trigonal Sn2Si3Ge4C (P3m1) (at p = 4 GPa) was studied in GFN1-xTB (tight binding), where its mean atomic volume equals 21.3 Å3/atom.
Within PET-OMat-S (machine-learned potential), tetragonal Sr2HfTiO6 (P4/mmm) (at p = 5 GPa) is found to have a mean atomic volume of 12.8 Å3/atom.
Within PBE, orthorhombic ScCrSi (Amm2) is found to have a mean atomic volume of 16.3 Å3/atom.
Within r²SCAN, rhombohedral ZrTiNb2N4 (R3m) (biaxial ε_∥ = -2%, (0001) plane) is found to have a mean atomic volume of 10.5 Å3/atom.
monoclinic Pb2SeSO6 (Pm) (biaxial ε_∥ = +1%, (010) plane) was studied in SevenNet-0 (machine-learned potential), where its mean atomic volume equals 16.4 Å3/atom.
Within EAM (force field), tetragonal W2Ta (I4/mmm) is found to have a mean atomic volume of 16.4 Å3/atom.
Within r²SCAN, Mn (Im-3m) (remark: not the ground state) is found to have a mean atomic volume of 10.9 Å3/atom. In experiments on Mn (I-43m), the volume is 12.20 Å³/atom (diffraction).
Within r²SCAN, rhombohedral KPt2S3 (R-3m) is found to have a mean atomic volume of 23.2 Å3/atom. As measured, KPt2S3 (R-3m) has a volume of 22.63 Å³/atom (diffraction).
Within PBEsol, CeO (R3m) (remark: not the ground state) is found to have a mean atomic volume of 19.8 Å3/atom.
Pd4GeSi (P-6) was studied in PBEsol, where its mean atomic volume equals 14.3 Å3/atom.
Within PET-OMat-S (machine-learned potential), hexagonal PrRu3C2 (P6/mmm) is found to have a mean atomic volume of 13.0 Å3/atom.
Within SevenNet-0 (machine-learned potential), ScIn4GaN6 (P3m1) (+1.5% biaxial strain in the (0001) plane) is found to have a mean atomic volume of 15.3 Å3/atom.